crystal	space group	case	functional	remark	result	observed
In₃Cs	#119	-	r2SCAN	-	V/N 36 Å^3/atom	volume 34.77 Å³/atom (diffraction)
AuPd₂Sr₄	#166	-	r2SCAN	-	lattice parameter a 5.307 Å; lattice parameter c 26.06 Å; D_calc 5.959 g/cm3; mean nearest-neighbor separation 3.250 Å; mean bond length at the Sr site for 5-fold coordination 3.251 Å	-
CdMgCa₂Sr₂P₄	#8	-	r2SCAN	-	D_calc 3.425 g/cm3; mean nearest-neighbor separation 2.748 Å; lattice parameter a 16.70 Å; unit cell dimension b 4.274 Å; lattice parameter c 7.012 Å; cell angle beta (conventional cell) 90.17 deg	-
CuNiSr₂	#194	(10-10) facet, 3.6 Å thin film	PBEsol	-	surface energy σ 0.9 J m-2	-
TaSeTe	#156	two-dimensional (2D) nanosheet, layer count 1	PET-MAD-S 1.6 (machine-learned potential)	doubtful: it includes the strain energy of another functional's geometry	enthalpy of formation -0.6 eV atom⁻¹	-
AlCuRh₂	#225	(110) facet, 8.3 Å thin film	r2SCAN+D3(BJ)	-	surface energy σ 2.6 J m-2	-
ZrHfCS	#187	N dopant on a C site (NC), 1-in-8 replacement	r2SCAN	-	DOS within ~0.4 eV of E_F 0.240 states/eV per atom	-
ZnNi₄O₈	#166	-	PBEsol	not the ground state; doubtful: the average over energy may be far from the value at the Fermi level itself, and can even change the other way	DOS within ~0.4 eV of E_F 0.525 states/eV per atom; spin polarization near the Fermi level 17.66 %	-
Al₂CuTi	#8	W dopant on a Ti site (WTi), 1-in-9 replacement	mBEEF	-	DOS within ~0.4 eV of E_F 0.600 states/eV per atom	-
Sn₂Pb₃Se₅	#166	(11-20) facet, 8.5 Å thin film	PBEsol	-	electron affinity χ 3.8 eV	-
CsRbLa2O4	P-6m2	(11-20) surface, 5.6 Å film	HSE06	-	theoretical energy gap 2.2 eV	-
In6P2As3Sb	P1	neutral In vacancy (site 6 of 6), 24-atom cell, from the pure elements	BEEF-vdW	doubtful: it includes the strain energy of another functional's geometry	formation enthalpy 2.5 eV	-